Computed values

DFT-r2SCAN gives tetragonal PtPd₅Ag₄ (P4/mmm) a length of lattice vector a of 2.803 Å and a lattice constant c of 20.11 Å. HISS predicts that trigonal CaZnO₂ (P3₁21) has a calculated VBM–CBM gap of 4.9 eV. EV93 gives a sheet of HfSnPtS6 (P312) (4 layers) an electron affinity of 4.5 eV. Stillinger-Weber (force field) predicts that trigonal Zn₆TeS₅ (P31m) has a volume of 21 Å³ per atom. SevenNet-l3i5 (machine-learned potential) gives hexagonal Mg₄IrPdGe₂ (P6̄m2) a bulk modulus B of 87 GPa. HISS gives the monoclinic YScIn₂N₄(010) surface (P2₁/m) (d_slab = 5.0 Å) an ionization energy of 4.6 eV. DFT-r2SCAN predicts that a P dopant on an O site (site 2 of 3) in orthorhombic MgO (Ibam) (site fraction 1/24) has a length of lattice vector a of 6.195 Å, a b of 21.55 Å, a lattice constant c of 4.246 Å, a ⟨dNN⟩ (dopant site, 5-fold coordination) of 2.345 Å and a lattice volume change on a per-atom basis of 4.526 %. DFT-r2SCAN gives a slab model of the (0001) surface of CoNi₃Cu₂ (~12 Å thick, outermost Ni replaced by Pd) a magnetic moment per atom of 0.5 Bohr magnetons per atom. r2SCAN+D3(BJ)-ATM predicts that the (110) surface of HC2N3 (Cmc21) (7.7 Å film) has a surface formation energy of 0.4 J m⁻². DFT-PBEsol predicts that an In dopant on a Fe site (15-fold site) in hexagonal Fe₅Si₃ (P6₃/mcm) (site fraction 1/20) (remark: doubtful) has a total spin moment per cell of 25.38 μ_B. DFT-r2SCAN predicts that a Sr dopant on a Ru site in tetragonal RuSn₂ (I4/mcm) (site fraction 1/8) has an energy of substitution of 0.9 eV. DFT-HSE06 predicts that the monoclinic NaLiZnSe₂(010) surface (C2/m) (d_slab = 8.1 Å) has an electron affinity of 2.7 eV. DFT-r2SCAN predicts that neutral B in an interstitial position in tetragonal YScRuAg (P4mm) (32-atom simulation cell) has a maximum host-atom displacement of 0.226 Å. DFT-HSE06 gives inverse Heusler Mn₂CoAl (F4̄3m) (remark: doubtful) a maximum site-projected spin moment of 3.722 μ_B. r2SCAN+D3(BJ) predicts that a two-dimensional (2D) nanosheet of monoclinic HfTiS₂Se₂ (Pm) (2-layer slab) has a cleavage energy of 0.4 J m⁻². HSEsol predicts that the tetragonal Mg₂La₃Ag(110) surface (P4/mmm) (d_slab = 11.0 Å) has a work function φ of 3.1 eV. HSE12 gives the monoclinic NaHgSe(010) surface (C2/m) (d_slab = 8.0 Å) an ionization energy of 5.6 eV. r2SCAN+SOC gives the tetragonal TaPd₂Zn(110) surface (P4/mmm) (d_slab = 8.0 Å) a density of electronic states g(E) within roughly 0.2 eV on either side of the Fermi level of 0.627 states/eV per atom. DFT-HSE06 predicts that the monoclinic Y₂CoSi₂(010) surface (C2/m) (d_slab = 4.1 Å) has a calculated VBM–CBM gap of 0.0 eV. DFT (LDA) predicts that tetragonal AgIn₅Sb (I4mm) has a density of electronic states g(E) within roughly 0.2 eV on either side of the Fermi level of 0.460 states/eV per atom. r2SCAN+SOC predicts that neutral antisite Bi on the Ca sublattice in tetragonal SrCaBi₆ (P4/mmm) (32-atom cell, μi = μi(pure element)) has a defect formation energy of 3.0 eV. vdW-DF2 gives a Ge dopant on a Bi site in orthorhombic HBiSe₂O₆ (Cmc2₁) (site fraction 1/4) (remark: doubtful: the moment doesn't fit the electron count, so bands are partly filled on this k-mesh) a total spin moment per cell of 0.500 μ_B and a maximum site-projected spin moment of 0.137 μ_B. HLE16 gives a Ni dopant on a Fe site in rhombohedral VFeF₆ (R3̄) (site fraction 1/4) a total spin moment per cell of 10 μ_B and a maximum site-projected spin moment of 4.126 μ_B. In experiments on Ba2WO5 (Pnma), the band gap is 3.9 eV (powder, UV-vis diffuse reflectance). TPSSh gives Ba2WO5 (Pnma) a calculated maximum gap around the Fermi energy of 3.865 eV and a calculated electronic gap between occupied and empty levels of 3.865 eV.